First-principles data

Calculations on HfTiN (space group P2/m, #10) with SevenNet-l3i5 (machine-learned potential) yield a volume of 14 Å³ per atom.

Calculations on scheelite zirconium germanate with PBEsol yield a volume of 10 Å³ per atom. In experiments on ZrGeO4 (I41/a), the volume is 10.41 Å³/atom (diffraction).

With r2SCAN, we obtain for scheelite-type BaWO4 (space group I41/a) a volume of 17 Å³ per atom.

With PBEsol, we obtain for TaAgCu₂ (space group I4/mmm, #139) a volume of 14 Å³ per atom.

Calculations on Ir2SiGeP2 (space group Pm) (1 + 1 superlattice) with r2SCAN yield a volume of 16 Å³ per atom.

With PET-OMat-S (machine-learned potential), we obtain for Ba₂Ca₂Mg₃Cd (space group Cmm2, #35) (2/2 superlattice) a volume of 35 Å³ per atom.

Calculations on Sr2MgH6 (space group P-3m1) with PBEsol yield a volume of 12 Å³ per atom.

Calculations on Ga2In2PAs3 (space group Pmm2) with r2SCAN yield a volume of 25 Å³ per atom.

With MACE-MPA-0 (machine-learned potential), we obtain for Mn₅Co (space group Cmmm, #65) a volume of 11 Å³ per atom.

Calculations on Cr₂Ga (space group I4/mmm, #139) with PBEsol yield a volume of 12 Å³ per atom.

Calculations on rutile germanium oxide (space group P4₂/mnm, #136) with PBEsol yield a volume of 9 Å³ per atom. Experimentally, it has a volume of 9.22 Å³/atom (diffraction).

With PET-OMAD-S (machine-learned potential), we obtain for W₃Sn (space group Pm-3n, #223) a volume of 17 Å³ per atom.

Calculations on NbMoRu₂Co₂ (space group P-6m2, #187) (1/1 superlattice) with LDA yield a volume of 13 Å³ per atom.

Calculations on BaGe2 (space group P-3m1) with SevenNet-l3i5 (machine-learned potential) yield a volume of 29 Å³ per atom. In experiments on BaGe2 (I41/amd), the volume is 27.93 Å³/atom (diffraction).

Calculations on UCo₂Ni₂Sn (space group Imm2, #44) (1/1 superlattice) with PET-OMat-S (machine-learned potential) yield a volume of 14 Å³ per atom.

With PBEsol, we obtain for rock salt zinc(II) sulfide a volume of 16 Å³ per atom. As measured, ZnS (P63mc) has a volume of 19.81 Å³/atom (diffraction).

Calculations on Cs3RbK2As2 (space group P3m1) with r2SCAN yield a volume of 44 Å³ per atom.

Calculations on MgSiAsP (space group I212121) (1 + 1 superlattice) with PET-MAD-S 1.6 (machine-learned potential) yield a volume of 22 Å³ per atom.

Calculations on Zr2NbVC2N2 (space group Pmm2) (1 + 1 superlattice) with SevenNet-0 (machine-learned potential) yield a volume of 11 Å³ per atom.

With HSE06, we obtain for YGe2 (space group P6/mmm) a volume of 22 Å³ per atom.

Calculations on Ba₆SnGeO₂ (space group Pmma, #51) (2/2 superlattice) with PBEsol yield a volume of 31 Å³ per atom.

With PET-OMat-S (machine-learned potential), we obtain for Hf₂ZrScNb₄ (space group Cmm2, #35) (2/2 superlattice) a volume of 21 Å³ per atom.

With PBEsol, we obtain for ZrScCu₄Ag₆ (space group Pmm2, #25) (1/1 superlattice) a volume of 16 Å³ per atom.

With PBEsol, we obtain for Nb2V2CrMoAl2 (space group Pm) (1 + 1 superlattice) a volume of 15 Å³ per atom.

Calculations on NbS₂H (space group R3m, #160) with r2SCAN+D3(BJ) yield a volume of 15 Å³ per atom.

Calculations on MoPt₂ (space group Immm, #71) with PET-MAD-S 1.6 (machine-learned potential) yield a volume of 15 Å³ per atom. Measurements on it find a volume of 14.77 Å³/atom (diffraction).

Calculations on Zr₄S₄Se₃Te (space group P3m1, #156) with rev-vdW-DF2 yield a volume of 24 Å³ per atom.

Calculations on InSnBi (space group P3m1, #156) with PET-OMAD-S (machine-learned potential) yield a volume of 28 Å³ per atom.

Calculations on Pb5SnSe6 (space group P4/mmm) with PET-MAD-S 1.6 (machine-learned potential) yield a volume of 29 Å³ per atom.

With r2SCAN-L, we obtain for MgCrN₂ (space group P6₃/mmc, #194) a volume of 9 Å³ per atom.

With PBEsol, we obtain for Mg₂Rh₂Ga₃ (space group C2/m, #12) a volume of 16 Å³ per atom.

With r2SCAN, we obtain for ZrScAl (space group P3m1) (4 + 4 superlattice) a volume of 21 Å³ per atom.